DFT results

Hf3ZrC (Pm-3m) by r2SCAN → average volume per atom 19.0 Å3/atom
rhombohedral InAl₃Sb₂As₂ (R3m, no. 160) by vdW-DF2 → average volume per atom 30.3 Å3/atom
In3BAsSb3 (R3m) by r2SCAN → mass density 5.646 g/cm3, mean nearest-neighbour (NN) spacing 2.568 angstrom, unit-cell edge length a 4.333 angstrom, unit-cell parameter c 43.17 angstrom, average distance from the B site to its 4 nearest neighbors 2.511 angstrom
cubic MnRuNiAl (F4̄3m, no. 216), uniaxial strain ∥ [001]: +0.75% by PBEsol → lowest zone-centre optic mode frequency (negative when imaginary) 202.9 cm-1
trigonal MgZr (P3̄m1, no. 164) by HSE06 → average volume per atom 23.5 Å3/atom
Heusler VFe₂Si, at a pressure of 7.5 GPa by r²SCAN+rVV10 → average volume per atom 10.6 Å3/atom; vs expt.: VFe2Si (Fm-3m) at ambient pressure: volume 11.15 Å³/atom (diffraction)
tetragonal ReGaSi (P4/nmm, no. 129) by r2SCAN → theoretical band gap 0.33 eV
rhombohedral HgCd₃SeTe₃ (R3m, no. 160) by SevenNet-0 (machine-learned potential) → K_0 35 GPa
rhombohedral CsLi₂BiBr₆ (R3̄, no. 148), -1% biaxial strain parallel to (101̄0) by HSE06 → theoretical band gap 4.24 eV
tetragonal Ca₂PtSe (P4/mmm, no. 123) by TM → heat of formation -1.19 eV atom⁻¹
TiNbZn2 (P4/mmm) by rev-vdW-DF2 → average volume per atom 15.6 Å3/atom
rhombohedral Ta₂Co₃Cu (R3̄m, no. 166) by HSEsol (remark: doubtful: the cells may be in different spin or electronic states, so their differences needn't come from the stated change) → density of states N(E) averaged over approximately E_F ± 0.2 eV 0.351 states/eV per atom
tetragonal LaRhAl₅ (P4/mmm, no. 123) by PBEsol → resistivity ρ at 300 K 11.8 micro-ohm cm
cubic Zn₄OTe₃ (P4̄3m, no. 215), +3% biaxial strain parallel to (001) by AM05 → energy relative to the unstrained structure 7.767 meV per atom, average in-plane normal stress (+ tensile, − compressive) 1.842 GPa
cubic AlNbO₄ (aluminum niobate) (F4̄3m, no. 216) by PBEsol → average volume per atom 23.7 Å3/atom
cubic BaWF₆ (Fm3̄m, no. 225), uniaxial strain ∥ [001]: -1% by SevenNet-l3i5 (machine-learned potential) (remark: without LO-TO splitting) → highest phonon wavenumber at q = 0 (without LO–TO splitting) 604 cm-1
laitakarite (Bi₄Se₃), uniaxial strain ∥ [11̄00]: -4.5% by rVV10 → lowest zone-centre optic mode frequency (negative when imaginary) 24.43 cm-1
orthorhombic SnSi₃CGe₃ (Pmm2, no. 25) by LDA → heat of formation 0.19 eV atom⁻¹
rhombohedral PtNi (R3̄m, no. 166) by r2SCAN → density of states N(E) averaged over approximately E_F ± 0.2 eV 0.617 states/eV per atom, Fermi-surface average of v_F 5.520 10⁵ m/s, spin polarization near the Fermi level -41.65 %, largest atomic spin magnetic moment 0.991 Bohr magnetons; vs expt.: Ni0.5Pt0.5 (alloy, Fm-3m): ordered moment 0.28 μB (for Ni, magnetic diffuse neutron scattering)
orthorhombic ordered MgS₀.₂Se₀.₈ (Immm, no. 71) by r²SCAN+D4 → average high-frequency dielectric constant 5.584, long-wavelength refractive index n_∞ averaged over polarisation directions 2.363
NiAgIn4 (P4/mmm) by SevenNet-l3i5 (machine-learned potential) → lowest zone-centre optic mode frequency (negative when imaginary) 52.81 cm-1
rhombohedral MoRu₄Co (R3, no. 146), -0.8% biaxial strain parallel to (0001) by r2SCAN → lowest zone-centre optic mode frequency (negative when imaginary) 147.8 cm-1
triclinic ZnAl₂SeTe₃ (P1, no. 1), -2.25% strain along [001], no Poisson relaxation by r2SCAN → mean nearest-neighbour (NN) spacing 2.510 angstrom, shortest center-to-vertex distance in the Te coordination polyhedron 2.603 angstrom, longest center-to-vertex distance in the Te coordination polyhedron 2.645 angstrom
rhombohedral HfS₂ (hafnium disulfide) (R3̄m, no. 166) by LDA → average volume per atom 21.5 Å3/atom
tetragonal PdAuAgIn (I4̄m2, no. 119), (100)-plane biaxial strain: -3.6%, cell clamped out of plane by r2SCAN → density of states N(E) averaged over approximately E_F ± 0.2 eV 0.327 states/eV per atom, Fermi-surface average of v_F 10.82 10⁵ m/s, energy relative to the unstrained structure 44.33 meV per atom, average in-plane normal stress (+ tensile, − compressive) -12.70 GPa
tetragonal Ti₄Fe (I4/m, no. 87), +1.6% biaxial strain parallel to (001) by r2SCAN → lattice strain perpendicular to the (001) planes -1.005 %
tetragonal Bi₃S₃O₂ (I4/mmm, no. 139) by HISS → theoretical minimum direct band gap 1.028 eV
tetragonal RuCuGa₂ (P4/mmm, no. 123) by r2SCAN → lowest zone-centre optic mode frequency (negative when imaginary) 76.29 cm-1
monoclinic LaBiO₂Se (P2₁/m, no. 11), uniaxial strain ∥ [001]: -1.5% by r2SCAN → longest center-to-vertex distance in the La coordination polyhedron 2.432 angstrom, mean lateral strain ε_lat 0.518 %
orthorhombic Ba₃Zn₂O₅ (Immm, no. 71) by r²SCAN+rVV10 (remark: doubtful) → hole effective mass m_h* harmonically averaged over directions 1.774 m₀
2H-indium arsenide by r2SCAN → unit-cell edge length a 4.311 angstrom, unit-cell parameter c 7.085 angstrom, mass density 5.526 g/cm3, mean nearest-neighbour (NN) spacing 2.643 angstrom; vs expt.: a = 4.274 Å (wurtzite); InAs (cubic, F-43m): density 5.667 g/cm³ (300 K)
Ag10InSn (C2/m), +3% biaxial strain in the (001) plane by PET-OMat-S (machine-learned potential) → lowest zone-centre optic mode frequency (negative when imaginary) 34.63 cm-1